Calculated properties

At the r²SCAN+U level, LiMn2AsO6 (P1) shows a magnetic moment per atom of 0.3 μB per atom.
At the PBE level, GdScBi (I4/mmm) shows an enthalpy of formation of -0.6 eV per atom.
At the HSE06 level, LiCuS (P4/nmm) shows a theoretical Eg (direct) of 2.56 eV.
At the r²SCAN level, LiInO2 (I41/amd) shows a ρ_calc of 5.86 g/cm^3, an energy relative to competing phases of -44 meV atom⁻¹ and a cohesion energy of 4.36 eV per atom.
According to r²SCAN+rVV10, Ra(PF6)2 (R-3m) has a magnetic moment per atom of 0.0 μB per atom.
According to r²SCAN+U+rVV10 fit to orders, RuMoBr6 (Pmm2) (transition: Néel) has a Weiss temperature θ from a fit to spin-configuration energies of -1223 K.
According to r²SCAN+U, caesium silver iron chloride (Fm-3m) has a ρ_calc of 3.91 g/cm^3 and an energy relative to competing phases of -18 meV atom⁻¹.
According to HSE06+D3, Na4BiO4Cl (C2/m) has a V/N of 14 Å³ per atom.
According to PBE, MnCuZn (Imma) has a largest atomic magnetic moment of 3.75 μB, a saturation magnetic polarisation Js of 0.00 T, a magnitude of the spin polarisation P at the Fermi energy of 0.0 % and an E(lowest non-FM order) − E(FM) of -269 meV per magnetic atom.
According to r²SCAN+rVV10, BaNiS2 (P4/nmm) has a V/N of 22 Å³ per atom. Measurements on it find a volume of 21.82 Å³/atom (diffraction).
According to PBE, IrSiB2P5 (P1) has a ρ_calc of 5.13 g/cm^3 and a cohesion energy of 5.02 eV per atom.
According to HSE06, LiCaF3 (R3c) has a theoretical energy gap of 9.6 eV.
According to r²SCAN, Mg2Co2O(OH)7 (P1) has a magnetic moment per atom of 0.0 μB per atom.
At the r²SCAN+rVV10 level, Tl3AgICl3 (R3m) shows a bulk modulus B0 of 24 GPa.
At the r²SCAN level, RbMnCoAs2 (P4/mmm) shows a largest atomic magnetic moment of 3.64 μB, a saturation magnetic polarisation Js of 0.00 T, a magnitude of the spin polarisation P at the Fermi energy of 0.0 % and an E(lowest non-FM order) − E(FM) of -317.6 meV per magnetic atom.
According to r²SCAN, ordered Na0.5Li0.5BF4 (C2/m) has a theoretical energy gap of 9.2 eV.
At the r²SCAN level, Li7Ti2Ag6 (I4/mmm) shows an enthalpy of formation of -0.1 eV per atom.
At the r²SCAN level, LiMg5Ni2O8 (P4/mmm) shows a magnetic moment per atom of 0.0 μB per atom.
According to r²SCAN, Li3Ni2In3O8 (F222) has a ρ_calc of 6.15 g/cm^3, an energy relative to competing phases of 27 meV atom⁻¹ and a cohesion energy of 4.47 eV per atom.
At the PBE level, Ni4CoFe4S8 (F-43m) shows an enthalpy of formation of -0.4 eV per atom.
According to PBEsol, at 300 K with vibrations, calcium tetrafluoroberyllate (I41/a) has a finite-temperature volume V at 300 K (DFT-PBEsol, vibrations included) of 11.01 Å³ per atom.
According to r²SCAN, RbAlCl4 (Pnma) has a V/N of 31 Å³ per atom.
According to PBE, V12Cr (I4/m) has an enthalpy of formation of 0.0 eV per atom.
According to HSE06, AgRhSe2 (R3m) has a theoretical energy gap of 1.0 eV.
At the the learned potential PET-MAD, at its own relaxed structure and not DFT's level, ZrPt (Fd-3m) shows a volume V after geometry optimisation with a machine-learned force field of 19.20 Å³ per atom, a formation energy from a machine learning potential at its own optimized geometries of -0.917 eV per atom and a formation energy with respect to competing phases, with relaxations and energies from the same ML interatomic potential of 294 meV atom⁻¹. In the lab, ZrPt (Cmcm) shows a formation enthalpy of -190 kJ/mol. In the lab, ZrPt (Pm-3m) shows a volume of 18.13 Å³/atom (diffraction).
According to r²SCAN, Eu2SeF2 (P-3m1) (remark: the magnetic order is undecided) has a magnetic moment per atom of 2.8 μB per atom.
At the PBE level, NbCo2Si2 (I4/mmm) shows a ρ_calc of 6.89 g/cm^3, an energy relative to competing phases of 130 meV atom⁻¹, a cohesion energy of 5.79 eV per atom and a total DOS at the Fermi energy of 0.49 per eV per atom.
At the r²SCAN level, NiMnSe2 (R3m) shows a magnetic moment per atom of 0.0 μB per atom.
At the PBE level, OsAl (Pm-3m) shows a bulk modulus B0 of 237 GPa.
According to r²SCAN+rVV10, CsTiBr3 (P63/mmc) has a V/N of 31 Å³ per atom. Experimentally, it has a volume of 32.27 Å³/atom (diffraction).
According to r²SCAN+rVV10, Cs2TlSbCl6 (Fm-3m) has a magnetic moment per atom of 0.0 μB per atom.
According to r²SCAN, Be3O(CN2)2 (I-4m2) has a theoretical energy gap of 4.5 eV.